First-principles data

MnRh (space group Pm-3m, #221); SevenNet-l3i5 (machine-learned potential); average volume per atom 14.1 Å^3/atom; vs expt.: volume = 14.10 Å³/atom (diffraction)
Al2Ga3N2P3 (space group Cm, #8); GGA-PBEsol; average volume per atom 16.0 Å^3/atom
Co8AgNiPt2 (space group P2/m, #10), under uniaxial strain of +1% in the [010] direction; EAM (force field); average volume per atom 12.1 Å^3/atom
K2TeI2Br2 (space group Pmmn, #59); HSE; average volume per atom 42.1 Å^3/atom
Sb2Te3 (space group R-3m, #166), -0.75% (10-10) biaxial strain; r2SCAN+D3(BJ); average volume per atom 31.3 Å^3/atom
Ga2Ag2La (space group I4/mmm, #139); PET-OMat-S (machine-learned potential); average volume per atom 21.5 Å^3/atom
AgWSr2O6 (space group C2/m, #12), under uniaxial strain of +1.2% in the [001] direction; GGA-PBEsol; average volume per atom 13.6 Å^3/atom
Y3PSb2 (space group P-3m1, #164), +0.75% (0001) biaxial strain; r²SCAN; average volume per atom 27.6 Å^3/atom
Hf4BC3 (space group Pm-3m, #221); r²SCAN; average volume per atom 12.8 Å^3/atom
C22H17N (space group C2, #5), under 3 GPa; r2SCAN+D3(BJ); average volume per atom 8.1 Å^3/atom; vs expt.: C22H17N (C2) at ambient pressure: volume = 9.67 Å³/atom (133 K, diffraction)
ZrCaSiGeO7 (space group P1, #1); r²SCAN; average volume per atom 13.0 Å^3/atom
TiNb (space group Pmm2); r²SCAN; average volume per atom 17.5 Å^3/atom